Calculated properties

Task: estimate the PBE result for tetragonal Sn₂Pt₂Cs(001) surface (I4/mmm) (alternative slab cut).
Answer: surface energy 0.34 J/m²

Q: What does r2SCAN+rVV10 give for inverse perovskite PbBa₃O(110) surface (alternative slab cut)?
A: The surface energy is 0.95 J/m².

Task: estimate the HSE06 result for hexagonal CdSrOS (P6₃mc).
Answer: computed least direct gap 3.00 eV

Q: What does the study of a defect (r2SCAN, against HSE06's band edges) give for the Hᵢ defect in tetragonal Ga₂MgS₄ (I4̄)?
A: The defect's formation energy in mid-gap, under the growth that favours it is 1.32 eV.

Q: What does VASP (PBEsol) give for aluminum-doped Si–5% Ge alloy grown at 700 °C with a dopant concentration of 10^16.1 cm⁻³?
A: The log10 of the holes per cm³ is 16.42 and the supersaturation is -0.541 eV.

Q: What does r2SCAN+U give for trigonal Ga₂Ni₃Ba₅O₁₄ (P3̄m1)?
A: The volume is 13.7 Å³ per atom.

Task: estimate the VASP (PBEsol with hybrid band edges) result for 575 °C-annealed BAs with a BP content of 10% and beryllium doping of 10^18.92 cm⁻³ (growth conditions: 900 °C, anion share 0.5, 10^−3 bar hydrogen).
Answer: log10 of the holes per cm³ 18.92, log10 of the compensating charge per cm³ 12.03 and supersaturation -0.100 eV

Q: What does PBE give for cubic ZnPt (Pm3̄m)?
A: The net magnetic moment is 0.00 μB per atom.

Task: estimate the DFT code (r2SCAN, Freysoldt) result for threefold vacancy in polar HfO2 at Δμ(O) = −2.6 eV (remark: Fermi level 2 eV below the conduction edge).
Answer: formation energy 3.83 eV

Task: estimate the RPBE result for tetragonal YTmBC₂(110) surface (I4mm).
Answer: adsorption energy of H by RPBE -0.61 eV

Task: estimate the r2SCAN result for trigonal ThLaSiI (P3m1) (remark: the magnetic order is undecided).
Answer: net magnetic moment 0.01 μB per atom

When PbSb2O6 (P-31m) is measured, the optical gap is 3.54 eV (taking the edge as indirect, at an unstated temperature, by diffuse reflectance, on a powder).
Q: What does HSE06 give for PbSb2O6 (P-31m)?
A: The computed band gap is 3.29 eV.

Task: estimate the r2SCAN+rVV10 result for orthorhombic OsRu₂CeB₂(111) surface (Cmmm).
Answer: surface energy 2.72 J/m²

Task: estimate the r2SCAN+rVV10 result for monoclinic InTlBr₄Cl₂ (C2).
Answer: volume 30.3 Å³ per atom

Task: estimate the RPBE result for the (10-10) surface of NiPdBi2 (P-3m1).
Answer: barrier to splitting gaseous H2 in RPBE 0.47 eV and energy of H2's fragments side by side in RPBE 0.26 eV

Q: What does r2SCAN+rVV10 give for orthorhombic RhRu₃CsAs₄ (Pma2)?
A: The formation energy is -0.35 eV per atom.